Simulation summary

CaFe2AsP in No. 123; DFT-r2SCAN; largest local moment: 2.55 Bohr magnetons; net magnetization: 0.00 T; absolute spin polarisation at the Fermi level: 0.0 %; energy gain of the FM state over the most stable alternative spin configuration: -94 meV per magnetic atom
intermetallic LaCo3Ni2 in No. 191; DFT-r2SCAN; ρ: 8.39 g/cc; cohesive energy of the solid: 4.61 eV atom⁻¹; N(EF): 0.902 per eV per atom
intermetallic Mn4Zn3Ga in No. 123; DFT-r2SCAN; ρ: 7.14 g/cc; decomposition energy (negative if stable): 2 meV atom⁻¹; cohesive energy of the solid: 2.66 eV atom⁻¹; N(EF): 0.23 per eV per atom
intermetallic La6NiAl2 in No. 71, spin-paired calculation; DFT-r2SCAN; ρ: 5.71 g/cc; cohesive energy of the solid: 4.17 eV atom⁻¹; N(EF): 0.953 per eV per atom
Zr2AgCd in Fm-3m; DFT-PBE; calculated bandgap: 0.00 eV
HeCoF3 in P4/mbm; r2SCAN+U; enthalpy of formation: -1.68 eV atom⁻¹
barium copper selenide BaCuSe2 in No. 64; DFT-HSE06; calculated bandgap: 0.85 eV
Rb5Fe2O3Br5 in No. 166, element: Fe; r2SCAN+U+V (U and V by linear response); fundamental gap from Hubbard-corrected r2SCAN (r2SCAN+U+V): 4.29 eV
BPS3 in R3; r2SCANh; calculated minimum direct energy gap: 3.90 eV; ρ: 2.26 g/cc
intermetallic TaOsIrZn in No. 216; DFT-PBE; enthalpy of formation: -0.36 eV atom⁻¹
Fe2NBr3 in No. 71; r2SCAN+U+rVV10; magnetic moment: 0.00 μB per atom
Eu2GeS4 in No. 11; r2SCAN+rVV10; average volume per atom: 24.4 Å^3/atom [experimental value: volume 24.56 Å³/atom (diffraction)]
cesium yttrium mercury oxide CsYHgO3 in No. 63; an optimally tuned hybrid with spin-orbit coupling; calculated bandgap: 4.33 eV
nickel vanadium sulfide NiV3S6 in No. 2; DFT-r2SCAN; magnetic moment: 0.30 μB per atom
gallium aluminum telluride Ga2AlTe3 in No. 12; r2SCAN+rVV10; ρ: 4.94 g/cc; decomposition energy (negative if stable): 11 meV atom⁻¹; cohesive energy of the solid: 3.31 eV atom⁻¹
sodium palladium chloride Na2PdCl6 in No. 225; r2SCAN+rVV10; average volume per atom: 23.4 Å^3/atom